Calculated properties

AgZn2InS4 [I-4], temperature: 300 by Boltzmann equation in r2SCAN => κl,avg (300 K, phonon BTE, r2SCAN) 3.83 W m-1 K-1, lowest principal lattice thermal conductivity at 300 K from the phonon Boltzmann equation with r2SCAN force constants 3.26 W m-1 K-1, lattice thermal conductivity anisotropy ratio κ_max/κ_min at 300 K (BTE, r2SCAN) 1.26, r2SCAN BTE mode-averaged phonon linewidth normalized by frequency at 300 K 1.52 %, off-diagonal fraction κOD/κL at 300 K (BTE, r2SCAN) 2.40 %
chalcopyrite AgInSe2 [I-42d], temperature: 300 by Boltzmann equation in r2SCAN => κl,avg (300 K, phonon BTE, r2SCAN) 0.83 W m-1 K-1, lowest principal lattice thermal conductivity at 300 K from the phonon Boltzmann equation with r2SCAN force constants 0.82 W m-1 K-1, lattice thermal conductivity anisotropy ratio κ_max/κ_min at 300 K (BTE, r2SCAN) 1.02, r2SCAN BTE mode-averaged phonon linewidth normalized by frequency at 300 K 6.37 %, off-diagonal fraction κOD/κL at 300 K (BTE, r2SCAN) 13.37 % [experiment: thermal conductivity = 0.99 W/(m K) (polycrystal, 300 K)]
AgBi4Te7 [P-3m1] by Boltzmann equation in r2SCAN+rVV10 (remark: without scattering by electrons; metallic, and in good metals electrons carry most of the heat; the lattice part leaves out scattering by electrons, so may be too high) => κl,avg (300 K, phonon BTE, r2SCAN) 0.95 W m-1 K-1
Sc3AgO [Imma], temperature: 300 by Boltzmann equation in r2SCAN (remark: without scattering by electrons; metallic, and in good metals electrons carry most of the heat; the lattice part leaves out scattering by electrons, so may be too high) => κl,avg (300 K, phonon BTE, r2SCAN) 6.75 W m-1 K-1, lowest principal lattice thermal conductivity at 300 K from the phonon Boltzmann equation with r2SCAN force constants 6.33 W m-1 K-1, lattice thermal conductivity anisotropy ratio κ_max/κ_min at 300 K (BTE, r2SCAN) 1.18
IrPSe4 [P2/m], temperature: 300 by Boltzmann equation in r2SCAN+rVV10 => κl,avg (300 K, phonon BTE, r2SCAN) 15.66 W m-1 K-1, minimum over directions of the lattice thermal conductivity (LTC) at 300 K using r²SCAN with a dispersion correction 2.015 W m-1 K-1, lattice thermal conductivity anisotropy ratio κ_max/κ_min at 300 K (BTE, r2SCAN) 11.43, mean phonon Γ/ω (r2SCAN+vdW, 300 K) 1.2 %, off-diagonal fraction κOD/κL at 300 K (BTE, r2SCAN) 0.73 %
Al2SiO5 [Pnnm], temperature: 300 by Boltzmann equation in r2SCAN => κl,avg (300 K, phonon BTE, r2SCAN) 11.72 W m-1 K-1, κ_lat along the lowest-conductivity axis (T = 300 K, r²SCAN) 7.91 W m-1 K-1, lattice thermal conductivity anisotropy κ_max/κ_min at 300 K (r2SCAN) 1.8, mean phonon Γ/ω (r2SCAN, 300 K) 1.7 %, off-diagonal fraction κOD/κL at 300 K (BTE, r2SCAN) 6.89 % [experiment: thermal conductivity = 11 W/(m K) (andalusite, single crystal, 273 K, crystal orientation unknown)]
MgPdTe [F-43m], temperature: 300 by Boltzmann equation in r2SCAN (remark: without scattering by electrons; metallic, and in good metals electrons carry most of the heat; the lattice part leaves out scattering by electrons, so may be too high) => κl,avg (300 K, phonon BTE, r2SCAN) 4.79 W m-1 K-1, lowest principal lattice thermal conductivity at 300 K from the phonon Boltzmann equation with r2SCAN force constants 4.79 W m-1 K-1, lattice thermal conductivity anisotropy ratio κ_max/κ_min at 300 K (BTE, r2SCAN) 1.00
Ag2BeSnSe4 [I-4], temperature: 300, grain: 20 by Boltzmann equation in r2SCAN+rVV10 => κl,avg (300 K, phonon BTE, r2SCAN) 0.67 W m-1 K-1, lowest principal lattice thermal conductivity at 300 K from the phonon Boltzmann equation with r2SCAN force constants 0.58 W m-1 K-1, lattice thermal conductivity anisotropy ratio κ_max/κ_min at 300 K (BTE, r2SCAN) 1.25, r2SCAN BTE mode-averaged phonon linewidth normalized by frequency at 300 K 4.80 %, off-diagonal fraction κOD/κL at 300 K (BTE, r2SCAN) 17.00 %, mean phonon thermal conductivity κph at 300 K and 20 nm grain size calculated using r2SCAN with van der Waals corrections 0.464 W m-1 K-1
Bi2SeS2 [Pnma], temperature: 300 by Boltzmann equation in r2SCAN+rVV10 => κl,avg (300 K, phonon BTE, r2SCAN) 1.21 W m-1 K-1, r2SCAN BTE mode-averaged phonon linewidth normalized by frequency at 300 K 4.06 %, off-diagonal fraction κOD/κL at 300 K (BTE, r2SCAN) 14.83 % [experiment: thermal conductivity = 0.72 W/(m K) (polycrystal, 98% dense, 295 K, less the electrons' part, laser flash)]
yttrium orthoaluminate perovskite, temperature: 300 by Boltzmann equation in r2SCAN => κl,avg (300 K, phonon BTE, r2SCAN) 11.30 W m-1 K-1, κ_lat along the lowest-conductivity axis (T = 300 K, r²SCAN) 9.72 W m-1 K-1, lattice thermal conductivity anisotropy κ_max/κ_min at 300 K (r2SCAN) 1.27, mean phonon Γ/ω (r2SCAN, 300 K) 1.5 %, off-diagonal fraction κOD/κL at 300 K (BTE, r2SCAN) 5.36 % [experiment: thermal conductivity = 11 W/(m K) (orthorhombic)]
AlGeTe3 [R-3], temperature: 300 by Boltzmann equation in r2SCAN+D4 => κl,avg (300 K, phonon BTE, r2SCAN) 3.85 W m-1 K-1, minimum over directions of the lattice thermal conductivity (LTC) at 300 K using r²SCAN with a dispersion correction 1.05 W m-1 K-1, lattice thermal conductivity anisotropy ratio κ_max/κ_min at 300 K (BTE, r2SCAN) 4.99, mean phonon Γ/ω (r2SCAN+vdW, 300 K) 2.3 %, off-diagonal fraction κOD/κL at 300 K (BTE, r2SCAN) 3.10 %
Zn2SnSiN4 [Pc], temperature: 300 by Boltzmann equation in r2SCAN => κl,avg (300 K, phonon BTE, r2SCAN) 34.62 W m-1 K-1, lowest principal lattice thermal conductivity at 300 K from the phonon Boltzmann equation with r2SCAN force constants 32.97 W m-1 K-1, lattice thermal conductivity anisotropy ratio κ_max/κ_min at 300 K (BTE, r2SCAN) 1.12, mean phonon Γ/ω (r2SCAN, 300 K) 0.8 %, relative coherence contribution to the lattice thermal conductivity at 300 K (r2SCAN) 0.42 %
ScHfSbO6 [P312], temperature: 300, grain: 20 by Boltzmann equation in r2SCAN => κl,avg (300 K, phonon BTE, r2SCAN) 7.15 W m-1 K-1, lowest principal lattice thermal conductivity at 300 K from the phonon Boltzmann equation with r2SCAN force constants 6.55 W m-1 K-1, lattice thermal conductivity anisotropy ratio κ_max/κ_min at 300 K (BTE, r2SCAN) 1.14, r2SCAN BTE mode-averaged phonon linewidth normalized by frequency at 300 K 1.54 %, off-diagonal fraction κOD/κL at 300 K (BTE, r2SCAN) 3.56 %, r²SCAN κl,avg at T = 300 K and grain size d = 20 nm 2.99 W m-1 K-1
ZrSi2O6 [C2/c], temperature: 300 by Boltzmann equation in r2SCAN => κl,avg (300 K, phonon BTE, r2SCAN) 3.13 W m-1 K-1, κ_lat along the lowest-conductivity axis (T = 300 K, r²SCAN) 2.56 W m-1 K-1, lattice thermal conductivity anisotropy ratio κ_max/κ_min at 300 K (BTE, r2SCAN) 1.54, r2SCAN BTE mode-averaged phonon linewidth normalized by frequency at 300 K 2.55 %, off-diagonal fraction κOD/κL at 300 K (BTE, r2SCAN) 16.28 %
ordered MgSe0.2S0.8 [R-3m], temperature: 300 by Boltzmann equation in r2SCAN => κl,avg (300 K, phonon BTE, r2SCAN) 6.19 W m-1 K-1, lowest principal lattice thermal conductivity at 300 K from the phonon Boltzmann equation with r2SCAN force constants 4.90 W m-1 K-1, lattice thermal conductivity anisotropy ratio κ_max/κ_min at 300 K (BTE, r2SCAN) 1.39, mean phonon Γ/ω (r2SCAN, 300 K) 1.7 %, relative coherence contribution to the lattice thermal conductivity at 300 K (r2SCAN) 8.15 %
Cu2MgSiSe2S2 [Pmn21], temperature: 300 by Boltzmann equation in r2SCAN => κl,avg (300 K, phonon BTE, r2SCAN) 3.92 W m-1 K-1, lowest principal lattice thermal conductivity at 300 K from the phonon Boltzmann equation with r2SCAN force constants 3.17 W m-1 K-1, lattice thermal conductivity anisotropy ratio κ_max/κ_min at 300 K (BTE, r2SCAN) 1.46, r2SCAN BTE mode-averaged phonon linewidth normalized by frequency at 300 K 2.69 %, off-diagonal fraction κOD/κL at 300 K (BTE, r2SCAN) 4.04 %